Calculated properties

| Formula | Symmetry | Theory | Remark | Result | experiment |
|---|---|---|---|---|---|
| BiGdO3 | No. 148 | r2SCAN | - | site magnetic moment (max.) 6.85 μ_B; μ_0M_s 0.00 T; energy advantage of parallel spin alignment over the best alternative arrangement -3 meV per magnetic atom | - |
| Al4Fe3Mn2 | No. 12 | r2SCAN | the magnetic order is undecided | site magnetic moment (max.) 3.20 μ_B; μ_0M_s 0.00 T; abs(P(EF)) 0.00 %; energy advantage of parallel spin alignment over the best alternative arrangement -3 meV per magnetic atom | - |
| Co3GaMn2 | No. 65 | r2SCAN | - | site magnetic moment (max.) 3.30 μ_B; μ_0M_s 0.00 T; abs(P(EF)) 0.00 %; energy advantage of parallel spin alignment over the best alternative arrangement -9 meV per magnetic atom | - |
| F6MoPb | No. 2 | r2SCAN | the magnetic order is undecided | site magnetic moment (max.) 1.06 μ_B; μ_0M_s 0.22 T; energy advantage of parallel spin alignment over the best alternative arrangement 0.0 meV per magnetic atom | - |
| Ag3F5 | No. 12 | r2SCAN | the magnetic order is undecided | site magnetic moment (max.) 0.43 μ_B; μ_0M_s 0.10 T; abs(P(EF)) 100 % | - |
| Ba3FeO7Sb | No. 63 | r2SCAN | - | site magnetic moment (max.) 3.81 μ_B; μ_0M_s 0.00 T; energy advantage of parallel spin alignment over the best alternative arrangement -38 meV per magnetic atom | - |
| CeCu2Si2 | I4/mmm | r2SCAN | - | site magnetic moment (max.) 0.80 μ_B; μ_0M_s 0.00 T; abs(P(EF)) 0.00 %; energy advantage of parallel spin alignment over the best alternative arrangement -10 meV per magnetic atom | ordered moment = 0.1 μB (for Ce, spin-density wave, stoichiometric, approximate, neutron scattering) |
| MnNiAs | Pnma | r2SCAN | - | site magnetic moment (max.) 3.92 μ_B; μ_0M_s 1.12 T; abs(P(EF)) 78 %; energy advantage of parallel spin alignment over the best alternative arrangement 18 meV per magnetic atom | - |
| MgCrVO4 | Imma | HSE06 | - | site magnetic moment (max.) 2.46 μ_B; μ_0M_s 0.16 T; energy advantage of parallel spin alignment over the best alternative arrangement -36 meV per magnetic atom | - |
| N2Sr | No. 139 | r2SCAN | - | site magnetic moment (max.) 0.27 μ_B; μ_0M_s 0.00 T; abs(P(EF)) 0.00 %; energy advantage of parallel spin alignment over the best alternative arrangement -65 meV per magnetic atom | - |
| Ruddlesden–Popper O7Sr3V2 | - | HSE06 | - | site magnetic moment (max.) 0.75 μ_B; μ_0M_s 0.00 T; energy advantage of parallel spin alignment over the best alternative arrangement -53 meV per magnetic atom | - |
| B2 CoGa | No. 221 | r2SCAN | - | site magnetic moment (max.) 0.73 μ_B; μ_0M_s 0.00 T; abs(P(EF)) 0.00 %; energy advantage of parallel spin alignment over the best alternative arrangement -40 meV per magnetic atom | - |
| Sr2CrOsO6 | R-3 | r2SCAN | - | site magnetic moment (max.) 2.21 μ_B; μ_0M_s 0.00 T; energy advantage of parallel spin alignment over the best alternative arrangement -270 meV per magnetic atom | ordered moment = 2.03 μB (for Cr, give or take 0.3, at 2 K, by neutron diffraction, on a powder), saturation moment per atom = 0.022 μB (polycrystal, 4.5 K, vibrating-sample magnetometry up to 35 T) |
| stannite Cu2MnS4Sn | No. 121 | r²SCAN+U | - | site magnetic moment (max.) 4.31 μ_B; μ_0M_s 0.00 T; energy advantage of parallel spin alignment over the best alternative arrangement -4.8 meV per magnetic atom | ordered moment = 4.28 μB (single crystal, for Mn, 2 K, single-crystal neutron diffraction), saturation moment per atom = 0.5875 μB (in a saturating field, 1.4 K, vibrating-sample magnetometry) |
| CaTb3Mn4O12 | Pm | r2SCAN | 4f moments left out | site magnetic moment (max.) 3.19 μ_B; μ_0M_s 0.80 T; abs(P(EF)) 100 %; energy advantage of parallel spin alignment over the best alternative arrangement 21 meV per magnetic atom | - |
| B4CrY | No. 55 | r²SCAN+rVV10 | - | site magnetic moment (max.) 1.63 μ_B; μ_0M_s 0.00 T; abs(P(EF)) 0.00 %; energy advantage of parallel spin alignment over the best alternative arrangement -219 meV per magnetic atom | - |